First-principles data

proustite Ag3AsS3, -1.2% biaxial strain in the (0001) plane; DFT (PBE); calculated lowest direct bandgap: 1.467 eV [measured: unstrained Ag3AsS3 (R3c): smallest direct gap = 2.17 eV (optical absorption)]
ZrMo2O8 (P-3m1), +0.75% biaxial strain in the (0001) plane; vdW-DF-cx; calculated lowest direct bandgap: 3.190 eV
rock-salt CaS (Fm-3m, no. 225); GW (G0W0@PBE); calculated lowest direct bandgap: 5.075 eV [measured: smallest direct gap = 5.34 eV (NaCl type, single crystal, 2 K, direct gap at X point)]
rock-salt SnTe; DFT (PBE) (remark: doubtful: the gap is so narrow that the bands may be crossed or inverted); calculated lowest direct bandgap: 0.059 eV [measured: band gap = 0.18 eV (NaCl type, at L)]
BaTiO3 (Amm2), +1% biaxial strain in the (010) plane; hybrid DFT (HSE06); calculated lowest direct bandgap: 4.019 eV [measured: unstrained BaTiO3 (P4mm): smallest direct gap = 3.05 eV (298 K, optical absorption)]
Ga2SeS, sheet, -1% uniaxial strain along a shortest lattice vector; hybrid DFT (HSE06); calculated lowest direct bandgap: 3.138 eV
HfTiS2Se2, two-dimensional (2D) nanosheet; DFT (PBE) (remark: doubtful: the gap is so narrow that the bands may be crossed or inverted); calculated lowest direct bandgap: 0.135 eV
Pb2ZrHfO6 (Pmm2, no. 25), +1% biaxial strain in the (001) plane; HSE06@PBE; calculated lowest direct bandgap: 3.595 eV
Zn4S3Se (P3m1); PBE+D2; calculated lowest direct bandgap: 1.697 eV
Föppl-structure LiO, +0.75% biaxial strain in the (0001) plane; GW (G0W0@PBE); calculated lowest direct bandgap: 5.348 eV [measured: unstrained LiO (P63/mmc): optical gap = 3.0 eV (powder, 295 K, UV/Vis diffuse reflectance)]
rhombohedral Al4C3 (R-3m), +1.5% biaxial strain in the (0001) plane; hybrid DFT (HSE06); calculated lowest direct bandgap: 2.846 eV
GeSc2Se2Te2 (I-4m2), +1.5% biaxial strain in the (001) plane, other dimensions held; optB88-vdW; calculated lowest direct bandgap: 0.360 eV
MoPb2 (P6222, no. 180); MS2 (remark: doubtful: the gap is so narrow that the bands may be crossed or inverted); calculated lowest direct bandgap: 0.215 eV
CsKCl2 (R-3m, no. 166), at 6 GPa; GW (G0W0@PBEsol); calculated lowest direct bandgap: 7.934 eV
AuInO3 (C2/c, no. 15); DFT (PBEsol); calculated lowest direct bandgap: 1.257 eV
SbAsN2, two-dimensional (2D) nanosheet, +0.75% biaxial strain in its plane; HSE06@PBE; calculated lowest direct bandgap: 2.695 eV